- Cu2ZnSiS2Se2 (Fmm2): r2SCAN lowest Γ-point phonon frequency excluding acoustic modes (imaginary reported as negative) 72.17 cm⁻¹
- SnHg3SeTe3 (R3m): PET-OMAD-S (machine-learned potential) enthalpy of formation -0.14 eV per atom
- B1 TiC, under uniaxial strain of +1.5% in the [110] direction: TPSS cell volume per atom 10.3 Å^3/atom [expt.: unstrained TiC (Fm-3m): volume = 10.13 Å³/atom (diffraction)]
- CaMgPt2Al (I-4m2): r2SCAN near-Fermi-level density of states (DOS, window half-width ≈ 0.2 eV) 0.386 states/eV per atom
- Ag9Pt (P4/mmm): r2SCAN (remark: without LO-TO splitting) maximum zone-center phonon frequency (no LO-TO splitting) 173 cm⁻¹
- PtRh4Ti5 (P4/mmm): PBEsol near-Fermi-level density of states (DOS, window half-width ≈ 0.2 eV) 1.185 states/eV per atom
- Sn3GeSi2 (P-1): r2SCAN near-Fermi-level density of states (DOS, window half-width ≈ 0.4 eV) 0.061 states/eV per atom, highest zone-center phonon frequency of the computed cell 407.1 cm⁻¹, ΔE_mix vs. Imma Ge2Si and Imma Sn2Si 10.20 meV/atom
- Ta3Ru4Cu (Pmmm), under uniaxial strain of +1.5% in the [001] direction: r2SCAN+SOC cell volume per atom 15.1 Å^3/atom
- Sc3PdAg2 (P4/mmm): HSE06 near-Fermi-level density of states (DOS, window half-width ≈ 0.2 eV) 0.605 states/eV per atom
- BaAl3Si (I4mm), on the lattice of BaGa3Si: SCAN near-Fermi-level density of states (DOS, window half-width ≈ 0.2 eV) 0.248 states/eV per atom
- Pt2CoAl3 (P4/mmm): r2SCAN+SOC cell volume per atom 13.3 Å^3/atom
- Cd3Hg2Se5 (R3m): PBEsol cell volume per atom 28.4 Å^3/atom
- In2Si2O7 (C2/m), under uniaxial strain of -2.4% in the [010] direction: evGW0@r2SCAN (remark: doubtful: the step to a band edge, which was taken from another method's bands, may not hold here) calculated band gap 5.68 eV
- MnCo5P (P4/mmm): PET-OMat-S (machine-learned potential) cell volume per atom 10.8 Å^3/atom
- TaIrGe (F-43m), under biaxial strain of +1% in the (110) plane: PBEsol static dielectric constant κ 26.2
- V6CuAu (Pm-3): MACE-MPA-0 (machine-learned potential) Voigt–Reuss–Hill shear modulus 43.36 GPa, polycrystalline Young's modulus (Hill) 117.3 GPa, elastic stiffness coefficient c11 191.4 GPa, elastic stiffness coefficient c12 103.6 GPa, elastic stiffness coefficient c44 43.00 GPa, ν (Hill average) 0.353